First-principles data

Calculations on Y$_2$ZrP$_3$ [I4/mmm] ((001) plane strained biaxially by -1%) with rev-vdW-DF2 yield a V/N of 20.5 Å³/atom.
With MACE-MPA-0 (machine-learned potential), we obtain for Y$_2$NiMg [P4/mmm] (remark: without LO-TO splitting) a highest Γ-point phonon frequency of 201 1/cm.
With DFT-r2SCAN, we obtain for Sc$_3$S$_2$ [R-3m] (ε_[0001] = +1.2%, uniaxial) a phonon contribution to the basal-plane electrical resistivity at 300 K of 105.3 μΩ-cm, a phonon-induced electrical resistivity in the c direction at 300 K of 67.03 μΩ-cm, a λ$_e$-ph of 0.440 and an electronic mean free path at T = 300 K of 2.827 nm.
With DFT-r2SCAN, we obtain for FePb$_2$ [Fmmm] an electronic density of states near the Fermi level (within about 0.4 eV) of 0.654 states/eV per atom, a maximum zone-centre vibrational frequency of the computational cell of 151.3 1/cm and a largest local spin magnetic moment μ$_{spin}$ of 3.002 μB.
With DFT-PBEsol, we obtain for CaSrNF [R3m] a CBM effective mass of 0.35 m0.
Calculations on AgSnBi [F-43m] with PET-OMat-S (machine-learned potential) (remark: without LO-TO splitting) yield a highest Γ-point phonon frequency of 104 1/cm.
Calculations on TaAgCo$_2$ [P4/mmm] (using the TaAgAl$_2$ cell parameters) with DFT-r2SCAN yield a theoretical bandgap of 0.00 eV.
Calculations on Be$_2$SnZn$_2$Te$_5$ [Imm2] with mBJ yield a theoretical minimum direct band gap of 1.411 eV.
With DFT-PBEsol, we obtain for YRuGe3 [I4mm] a V/N of 18.6 Å³/atom.
With DFT-r2SCAN, we obtain for KLuTe$_2$ [R-3m] a V/N of 34.5 Å³/atom.
Calculations on TaRu$_2$Co [P4/mmm] with DFT-r2SCAN yield a lattice parameter along the a axis of 3.793 angstrom, a unit cell dimension c of 3.788 angstrom, a ρ$_{calc}$ of 13.47 g cm⁻³ and an average nearest-neighbour interatomic distance of 2.680 angstrom.
Calculations on Sr$_3$CoO$_6$ [C2/m] (using the Ba$_3$CoO$_6$ cell parameters) with PBEsol+SOC yield a magnetic moment of 0.30 μB per atom.
With optB88-vdW, we obtain for ordered NaIn$_{0.5}$Ga$_{0.5}$H$_2$ [Amm2] (ε_[001] = +0.8%, uniaxial) a V/N of 16.3 Å³/atom.
Calculations on ordered In$_{0.25}$Ga$_{0.25}$Al$_{0.5}$N [C2/m] (at p = 2.5 GPa) with AM05 yield a V/N of 9.6 Å³/atom.
Calculations on MgY$_2$GeO$_6$ [R-3] with DFT-PBEsol (remark: without LO-TO splitting) yield a highest Γ-point phonon frequency of 711 1/cm.
Calculations on MnCr$_2$S$_4$ [P-1] with PBEsol+SOC yield a magnetic moment of 0.00 μB per atom. As measured, MnCr2S4 (Fd-3m) has a saturation moment per atom of 0.1857 μB (powder, 4.2 K, magnetisation).
Calculations on Mg$_2$CdI$_6$ [C2/m] with rVV10 (remark: doubtful) yield a harmonic average of the effective mass of holes over crystal directions of 0.967 m0.
With DFT-PBEsol, we obtain for SrCa$_5$O$_6$ [C2/m] (remark: without LO-TO splitting) a highest Γ-point phonon frequency of 468 1/cm.
With DFT-PBEsol, we obtain for SrLuZn2Si2 [P-3m1] an electronic density of states near the Fermi level (within about 0.2 eV) of 0.499 states/eV per atom, a VRH shear modulus G of 46.19 GPa, a Young's modulus (Voigt–Reuss–Hill average) of 114.1 GPa, an elastic stiffness c11 of 163.0 GPa, an elastic stiffness c12 of 39.19 GPa and an elastic stiffness c13 of 46.63 GPa.
With DFT-r2SCAN, we obtain for ordered Sn$_{0.375}$Ge$_{0.625}$ [R3m] a V/N of 27.4 Å³/atom.
Calculations on L12 PtCu$_3$ (ε_[110] = +2%, uniaxial) with DFT-PBEsol (remark: without LO-TO splitting) yield a highest Γ-point phonon frequency of 240 1/cm.
Calculations on RbK2LaBr6 [R3] with optB88-vdW yield a formation energy from the elements of -2.17 eV/atom.
Calculations on V$_2$Pt$_3$Zn [P4/mmm] (ε = +1.5% along [001], all other strain components zero) with SevenNet-l3i5 (machine-learned potential) yield a minimum optical phonon frequency ω$_{min}$ at the Γ point (imaginary modes negative) of 57.56 1/cm.
Calculations on Na5HBr3F [Cm] with DFT-HSE06 yield a CBM effective mass of 0.74 m0.
With TASK, we obtain for As2 In2 K1 O1 Rb1 [Cm] a theoretical bandgap of 2.02 eV.
With DFT-r2SCAN, we obtain for CaCdAl8O14 [C2] (+0.75% uniaxial strain along [010]) a static ε$_r$ of 9.3.
Calculations on CdIn$_2$Te$_2$Se$_2$ [C2] with PET-OMat-S (machine-learned potential) yield a minimum optical phonon frequency ω$_{min}$ at the Γ point (imaginary modes negative) of 46.11 1/cm.
Calculations on beta-cristobalite SiO$_2$ [I-42d] with DFT-HSE06 (remark: without LO-TO splitting) yield a highest Γ-point phonon frequency of 1154 1/cm. In the lab, SiO2 (rutile (stishovite), P42/mnm) shows a highest zone-centre phonon of 967 cm⁻¹ (Raman scattering).
Calculations on ScZrAl [P4/nmm] with DFT-r2SCAN yield an electrical resistivity at 300 K of 44.3 μΩ-cm.
With MACE-MPA-0 (machine-learned potential), we obtain for Nb$_4$Li$_3$ [P6/mmm] a formation energy from the elements of 0.32 eV/atom.
With DFT-HSE06, we obtain for Sc2MgS4 [R3m] a theoretical bandgap of 1.82 eV. When Sc2MgS4 (Fd-3m) is measured, the band gap is 3.0 eV (powder, 300 K, optical).
Calculations on Zn2ScAl3O8 [R-3m] with SG4 (remark: without LO-TO splitting) yield a highest Γ-point phonon frequency of 708 1/cm.